Calculated properties

At the MACE-MPA-0 (machine-learned potential) level, rock-salt VC (space group Fm-3m) (at 12 GPa) shows a volume of 8.7 Å³ per atom. Experimentally, VC (Fm-3m) at ambient pressure has a volume of 9.14 Å³/atom (diffraction).

According to optB88-vdW, paraelectric LiNbO3 (+2% uniaxial deformation along [1-100]) has a theoretical band gap of 2.44 eV. Experiment gives unstrained LiNbO3 (trigonal, R3c) a band gap of 4.2 eV (single crystal).

At the DFT (PBEsol) level, PdBi (space group P63/mmc) (remark: without LO-TO splitting) shows a highest zone-center phonon frequency of 186 cm⁻¹.

At the DFT (PBE) level, NaY2ScS4 (space group C2/m) (+1.5% uniaxial deformation along [010]) shows a longest distance from Na to its first shell of neighbours of 2.801 Å and a mean transverse strain of -0.405 %.